| formula | symmetry | system | observed | functional | remark | cell volume per atom [Å³/atom] |
|---|---|---|---|---|---|---|
| Ag2ZnSiS4 | Pc | at 3 GPa | - | r²SCAN | - | 20.0 |
| Al₃In₄As₄Sb₃ | R3m | - | - | PET-OMAD-S (machine-learned potential) | - | 28.5 |
| ordered LaCuAl₀.₅In₀.₅Ga₂ | Pmm2 | -0.75% isotropic strain within the (100) plane | - | PBEsol | - | 19.2 |
| AgAuHf₂ | Pmma | - | - | PET-OMAD-S (machine-learned potential) | - | 18.8 |
| FeYGe | P4/nmm | - | - | PBEsol | - | 17.7 |
| Sn₂MgPbTe₄ | Cmmm | - | - | r²SCAN | - | 31.4 |
| hafnon (hafnium silicate) | - | ε_[110] = +0.75%, uniaxial | unstrained HfSiO4 (I41/amd): volume 10.73 Å³/atom (diffraction) | r²SCAN | - | 10.7 |
| NiPt₃S₈ | R3̄m | - | - | rev-vdW-DF2 | - | 19.2 |
| MnTaSe₅ | P2₁/m | ε_[010] = +1.5%, uniaxial | - | rVV10 | not the ground state | 22.7 |
| Ti₂Hf₂C₃ | C2/m | - | - | MACE-MPA-0 (machine-learned potential) | - | 13.0 |
| GeSnC | P3̄m1 | - | - | rev-vdW-DF2 | - | 18.7 |
| Ga₅FeOs₄ | P4/mmm | - | - | PET-OMat-S (machine-learned potential) | - | 13.9 |
| CCl₃F₃Si | C2/m | at 6 GPa | CCl3F3Si (C2/m) at ambient pressure: volume 21.24 Å³/atom (diffraction) | HSE06+D3 | - | 16.2 |
| CoAu2In2 | P3m1 | - | - | PBEsol | - | 18.6 |
| titanium dioxide(B) | C2/m | - | TiO2 (P42/mnm): volume 10.41 Å³/atom (diffraction) | r²SCAN | - | 12.0 |
| WMoRuIr5 | Pmm2 | - | - | PBEsol | - | 14.2 |
| CuRhMg₂O₆ | R3 | - | - | PET-OMat-S (machine-learned potential) | - | 10.3 |
| Nb₂ScLuSi₂ | Ima2 | - | - | r²SCAN | - | 19.1 |
| Cu3AsSe4 | P-43m | - | - | r²SCAN | - | 21.5 |
| CoRh₂Sr₂ | Immm | - | - | PET-OMat-S (machine-learned potential) | - | 22.2 |
| HfLaNO₂ | Pmma | - | - | r2SCAN+rVV10 | - | 13.9 |
| Ba2PbMoO6 | C2/m | - | - | LDA | - | 15.5 |
| MnAu5Al | P4/mmm | - | - | HSE06 | - | 17.9 |
| CoNiAl2 | Pmma | +2% biaxial strain in the (010) plane | - | r²SCAN | - | 11.8 |